Simulation summary

1. Ti4NiBi2 (space group I4/mcm): PET-OMat-S (machine-learned potential) cell volume per atom 20 Å^3/atom
2. Pt₃Cu₂ (space group R-3m): PBEsol cell volume per atom 14 Å^3/atom
3. VRu₂Si (space group P4₂/mmc): MACE-MPA-0 (machine-learned potential) cell volume per atom 13 Å^3/atom
4. SrLaAl₂O₆ (space group P4/mmm): SevenNet-l3i5 (machine-learned potential) cell volume per atom 11 Å^3/atom
5. HfSnO₄ (space group P2/c): r2SCAN cell volume per atom 12 Å^3/atom
6. H₄NBr phase III: PET-OMat-S+D3(BJ) (machine-learned potential) cell volume per atom 11 Å^3/atom; vs lab value: volume = 11.70 Å³/atom (diffraction)
7. BaPd₄B (space group Pnma): r2SCAN cell volume per atom 17 Å^3/atom
8. beta-Cr₂N: r2SCAN cell volume per atom 9 Å^3/atom; vs lab value: volume = 9.97 Å³/atom (diffraction)